Formula; Symmetry; Functional; Remark; Result; measured
trichromium silicide; Pm-3n; optB86b-vdW; -; net spin moment 0.0 μ_B/atom; -
ilmenite nickel(II) titanate; -; revPBE; -; electronic dielectric constant 7.91; -
KCN; Pmmn; vdW-DF-cx; -; "isotropic shear modulus 5.64 GPa; orientation-averaged Young's modulus 15.1 GPa; orientation-averaged Poisson's ratio 0.337"; -
lutetium manganite; P63cm; r²SCANh; -; compression modulus 181 GPa; -
PrLuSe3; Cmcm; rVV10; 4f levels left out; theoretical minimum direct band gap 0.90 eV; -
diamond cubic silicon; Fd-3m; revPBE+D3; D3 may have made this false; compression modulus 94 GPa; bulk modulus 97.9 GPa (298 K, adiabatic, Voigt-Reuss-Hill average)
wolframite-type magnesium tungstate; P2/c; revTPSS; -; compression modulus 142 GPa; bulk modulus 144 GPa (single crystal, high-pressure single-crystal diffraction of Macavei and Schulz)
KCu3S2; C2/m; r²SCAN+rVV10; -; enthalpy of formation -0.6 eV per atom; -